First-principles data

Within GGA-PBEsol, Br6 Ca1 Sb1 Tl1 (space group P312) is found to have an enthalpy of formation of -1.27 eV per atom.
Within GGA-PBEsol, Li1 Na1 Se1 (space group P4/nmm) (remark: without LO-TO splitting) is found to have a highest-frequency Γ mode without LO–TO splitting of 404 cm-1.
Ca1 La2 O6 Si1 (space group R-3) was studied in HSE06+BSE (remark: doubtful), where its exciton binding energy (lowest direct state) equals 0.700 eV, its lowest bright exciton energy equals 5.420 eV and its refractive index at 589 nm including excitonic effects equals 2.118.
Within r²SCAN, Ag1 Pd4 Sn1 Zn2 (space group P4/mmm) is found to have a volume of 15.5 Å3/atom.
Within r²SCAN, Cd3 S3 Se1 Zn1 (space group R3m) is found to have a volume of 24.6 Å3/atom.
Ag3 P11 (space group Cm) was studied in HSEsol, where its calculated Eg (direct) equals 1.824 eV.
Hg3 S1 Te3 Zn1 (space group R3m) (+2.4% equibiaxial strain in (11-20)) was studied in HSE, where its calculated Eg (direct) equals 0.378 eV, its strain energy equals 8.418 meV/atom and its average of the two in-plane principal stresses (tension taken as positive) equals 1.783 GPa.
SrPdO3 (space group P63mc) was studied in GGA-PBEsol, where its total (electronic + ionic) dielectric constant equals 15.6.
Cd4 Hg2 S1 Te5 (space group P3m1) was studied in PET-OMat-S+D3(BJ) (machine-learned potential), where its enthalpy of formation equals -0.27 eV per atom.
Within r²SCAN, BaAgGa3 (space group I4mm) is found to have a volume of 23.0 Å3/atom.
half-Heusler TiIrSb (space group F-43m) (+1.2% uniaxial strain along [110]) was studied in AM05, where its strain energy equals 1.561 meV/atom and its applied uniaxial stress (σ > 0 for tension) equals 2.265 GPa.
Within r²SCAN, As1 Ga3 P2 (space group P-4m2) is found to have a wavenumber of the lowest-lying optical phonon at the Brillouin zone centre (negative if imaginary) of 63.43 cm-1, an average κL at 300 K of 38.76 W/(m K), a phonon thermal conductivity κph in the plane normal to c at 300 K of 42.92 W/(m K), a κL along the c axis at 300 K of 30.43 W/(m K) and a lattice thermal conductivity (κxx + κyy + κzz)/3 at 300 K with one isotope per element of 39.91 W/(m K).
K1 Mg4 Sb3 (space group P4/mmm) was studied in GGA-PBEsol, where its reciprocal of the direction-averaged inverse hole effective mass equals 0.442 m_e, its modulus of rigidity (Hill average) equals 8.15 GPa, its VRH Young's modulus equals 21.91 GPa, its stiffness matrix element C11 equals 61.61 GPa and its stiffness matrix element C12 equals 9.64 GPa.
Within GGA-PBEsol, AlB2-type CrB2 (space group P6/mmm) (+1.5% equibiaxial strain in (11-20)) is found to have a volume of 7.5 Å3/atom. Experiment gives unstrained CrB2 (P6/mmm) a volume of 7.82 Å³/atom (diffraction).
Ba4Ge3O10 (space group I4/mmm) (+0.75% uniaxial strain along [110]) was studied in HSE, where its volume equals 13.1 Å3/atom.
Al1 Cu2 Si1 Zn4 (space group P-6m2) (at the lattice parameters of Pt2Zn4AlSi) was studied in HSE12s, where its calculated VBM–CBM gap equals 0.00 eV.
Within GGA-PBEsol, ScHfAu2 (space group Fm-3m) is found to have a wavenumber of the lowest-lying optical phonon at the Brillouin zone centre (negative if imaginary) of 46.17 cm-1.
AlRuGa (space group Cmcm) (on the lattice of MgRuGa) was studied in HSE (remark: doubtful: the average over energy may be far from the value at the Fermi level itself, and can even change the other way), where its average DOS within approximately ±0.2 eV of the Fermi level equals 0.131 states/eV per atom.
Within r2SCAN+SOC, Mo2 V3 (space group R-3m) (uniaxial ε_[0001] = -2.25%, ε⊥ = 0) is found to have an average DOS within approximately ±0.2 eV of the Fermi level of 0.881 states/eV per atom, a strain energy of 6.684 meV/atom and an applied uniaxial stress (σ > 0 for tension) of -6.519 GPa.
Within DFT-LDA, As1 Cu2 Mg2 P1 (space group Imma) (remark: doubtful: it includes the strain energy of another functional's geometry) is found to have an enthalpy of formation of -0.39 eV per atom.
Within r²SCAN, Nb1 Rh3 (space group Pm-3m) (-3% (111) biaxial strain, out-of-plane dimension fixed) (remark: without LO-TO splitting) is found to have a highest-frequency Γ mode without LO–TO splitting of 272 cm-1.
Within HSE, Ag1 Bi2 La1 (space group P4/nmm) is found to have an average DOS within approximately ±0.2 eV of the Fermi level of 0.245 states/eV per atom, a modulus of rigidity (Hill average) of 26.91 GPa, a VRH Young's modulus of 69.92 GPa, a stiffness matrix element C11 of 97.56 GPa, a stiffness matrix element C12 of 41.97 GPa and a stiffness matrix element C13 of 48.78 GPa.
Within PET-MAD-S 1.6 (machine-learned potential), CdLaY (space group Cmcm) is found to have a modulus of rigidity (Hill average) of 19.86 GPa, a VRH Young's modulus of 50.56 GPa, a Voigt-Reuss-Hill Poisson ratio ν_VRH of 0.273, a polycrystalline longitudinal elastic wave velocity vl of 3.194 km/s, a transverse elastic wave velocity in the polycrystal of 1.785 km/s and an elastic Debye temperature θD of 189.9 K.
LaLuCu2O2Se2 (space group P4mm) (+2% biaxial strain in the (100) plane) was studied in r2SCANh, where its calculated VBM–CBM gap equals 1.95 eV.
Within GGA-PBEsol, Hf2 O8 Si1 Sn1 (space group Cmm2) is found to have a CBM effective mass of 0.46 m_e.
Within SCAN+rVV10, Al2Ga2P3As (space group P3m1) is found to have a calculated Eg (direct) of 1.764 eV.
Au1 Cs2 H6 Sc1 (space group Cm) was studied in r²SCAN, where its reciprocal of the direction-averaged inverse hole effective mass equals 2.640 m_e.
Within r2SCAN+rVV10, hcp Fe (space group P63/mmc) (+0.75% equibiaxial strain in (11-20)) is found to have a volume of 9.9 Å3/atom. In experiments on unstrained Fe (Im-3m), the volume is 11.64 Å³/atom (10 K, diffraction).
Within DSH, Al2Ga2SbAs3 (space group Pmm2) is found to have a calculated Eg (direct) of 1.474 eV.
Ge1 Ni2 O4 (space group Fd-3m) (+2% (001) biaxial strain, out-of-plane dimension fixed) was studied in HSE, where its ⟨dNN⟩ equals 1.873 Å, its shortest Ni–neighbor distance in the first coordination shell equals 2.072 Å and its maximum distance from Ni to its first-shell neighbors equals 2.102 Å.
Within r2SCAN+SOC, Y3ScHf4Ag4 (space group Cm) (remark: doubtful: it includes the strain energy of another functional's geometry) is found to have an excess enthalpy over a mechanical mixture of Cmcm ScHfAg and Cmcm YHfAg of 9.483 meV/atom.
Mg1 Se3 Te2 Zn4 (space group Cm) (+2% equibiaxial strain in (001)) was studied in PBEsol+D3, where its calculated VBM–CBM gap equals 1.27 eV.